First-principles data

With DFT-r2SCAN, we obtain for monoclinic Cu<sub>8</sub>Ti<sub>2</sub>Pt (C2/m, No. 12) a net spin moment of 0.1 μB per atom.
With DFT-r2SCAN, we obtain for tetragonal Zr<sub>4</sub>FeCu<sub>3</sub> (P4/mmm, No. 123) a net spin moment of 0.3 μB per atom.
Calculations on the (11-20) surface of CsCrSe2 (R-3m) (3.9 Å film) with HISS yield a net spin moment of 0.8 μB per atom.
With rev-vdW-DF2, we obtain for a two-dimensional structure of rhombohedral MgNi<sub>3</sub>F<sub>8</sub> (R-3m, No. 166) (2 layers) a net spin moment of 0.5 μB per atom.
Calculations on tetragonal PrFeSi (P4/nmm, No. 129) with DFT-r2SCAN (remark: doubtful: the cell isn't fully relaxed) yield a net spin moment of 1.8 μB per atom.
With HSEsol, we obtain for a (001) surface slab of Zr<sub>3</sub>As<sub>2</sub> (about 10 Å thick, with Ti for the outermost Zr) a net spin moment of 0.2 μB per atom.
Calculations on monoclinic CoPd<sub>2</sub>PtNi<sub>8</sub>B<sub>4</sub> (Cm, No. 8) with DFT-PBEsol yield a net spin moment of 0.1 μB per atom.
Calculations on orthorhombic Mn<sub>2</sub>AlGaGe<sub>2</sub> (Imma, No. 74) with DFT (LDA) yield a net spin moment of 0.5 μB per atom.
With DFT-PBEsol, we obtain for cubic Mn<sub>2</sub>FeGa (F-43m, No. 216) (remark: doubtful) a net spin moment of 0.3 μB per atom. As measured, Mn2FeGa (tetragonal Heusler (D0_22-type), I4/mmm) has a saturation moment per atom of 0.1775 μB (5 K, magnetometry).
With WC, we obtain for MoTlO4 (Cmmm) a net spin moment of 0.2 μB per atom.
Calculations on the (001) surface plane of triclinic Ca<sub>2</sub>MnN<sub>3</sub> (P-1, No. 2) (17.3 Å film) with DFT-r2SCAN yield a net spin moment of 0.2 μB per atom.
With DFT-r2SCAN, we obtain for the (110) surface of RuCo4Ni (Amm2) (5.3 Å film) a net spin moment of 1.7 μB per atom.
Calculations on the (11-20) surface of Co3Ni2Ag (P-6m2) (3.8 Å film) with HISS (remark: doubtful: the cells may be in different spin or electronic states, so their differences needn't come from the stated change) yield a net spin moment of 1.3 μB per atom.
With TASK, we obtain for the (010) surface of CrPd2Au6 (C2/m) (7.9 Å film) (remark: not the ground state) a net spin moment of 0.5 μB per atom.
Calculations on the (010) surface plane of orthorhombic FePt<sub>3</sub>Cu<sub>2</sub> (Cmmm, No. 65) (11.7 Å film) with DFT-r2SCAN yield a net spin moment of 0.7 μB per atom.
With vdW-DF-C09, we obtain for a (001) surface slab of Ti<sub>2</sub>Co<sub>7</sub> (about 12 Å thick, with Ir for the outermost Co) a net spin moment of 0.5 μB per atom.
Calculations on the (001) surface plane of wolframite-type iron(II) molybdate (4.9 Å film) with DFT-r2SCAN yield a net spin moment of 0.7 μB per atom.
With DFT-r2SCAN, we obtain for the (010) surface plane of orthorhombic Ti<sub>2</sub>VSi<sub>3</sub> (Amm2, No. 38) (3.7 Å film) (remark: doubtful) a net spin moment of 0.0 μB per atom.
With HLE17, we obtain for the (001) surface plane of monoclinic TaV<sub>2</sub>N (C2/m, No. 12) (8.4 Å film) (remark: doubtful) a net spin moment of 0.5 μB per atom.
Calculations on the (100) surface plane of tetragonal MnFe<sub>8</sub> (I4/mmm, No. 139) (8.4 Å film) with DFT-PBEsol yield a net spin moment of 2.1 μB per atom.
With SOGGA, we obtain for the (100) surface plane of orthorhombic Mn<sub>5</sub>Co (Cmmm, No. 65) (7.0 Å film) (remark: doubtful) a net spin moment of 1.3 μB per atom.
Calculations on the (100) surface plane of orthorhombic CoPd<sub>5</sub> (Cmmm, No. 65) (3.8 Å film) with DFT-r2SCAN yield a net spin moment of 0.6 μB per atom.
Calculations on the (001) surface plane of tetragonal ZrCo<sub>4</sub>P<sub>2</sub> (P4<sub>2</sub>/mnm, No. 136) (5.2 Å film) with DFT-r2SCAN yield a net spin moment of 0.8 μB per atom.
With DFT-HSE06, we obtain for the (10-10) surface of K2AgNiBr6 (R-3) (6.3 Å film) a net spin moment of 0.2 μB per atom.
With HSE03, we obtain for hexagonal manganese(II) oxide (MnO) (P-62m, No. 189) a net spin moment of 2.5 μB per atom.
With DFT-r2SCAN, we obtain for tetragonal RuCo<sub>2</sub>GeSi<sub>2</sub> (P4mm, No. 99) a net spin moment of 0.3 μB per atom.
Calculations on hexagonal BaCrS<sub>3</sub> (P6<sub>3</sub>/mmc, No. 194) with DFT-PBEsol yield a net spin moment of 0.4 μB per atom.
Calculations on the (001) surface plane of tetragonal GdScSb (P4/nmm, No. 129) (8.2 Å film) with PBEsol+SOC yield a net spin moment of 2.2 μB per atom.
With r2SCAN+rVV10, we obtain for the (10-11) surface of Pd2Ni3 (R-3m) (6.8 Å film) a net spin moment of 0.6 μB per atom.
With DFT-HSE06, we obtain for the (001) surface plane of tetragonal Mn<sub>2</sub>Ge (I4/mmm, No. 139) (12.3 Å film) a net spin moment of 2.7 μB per atom.
Calculations on tetragonal VIr<sub>2</sub> (I4<sub>1</sub>/amd, No. 141) with vdW-DF2 yield a net spin moment of 0.0 μB per atom.
With DFT-PBEsol, we obtain for the (110) surface of MnFe2PdNi2 (P4mm) (5.5 Å film) a net spin moment of 1.9 μB per atom.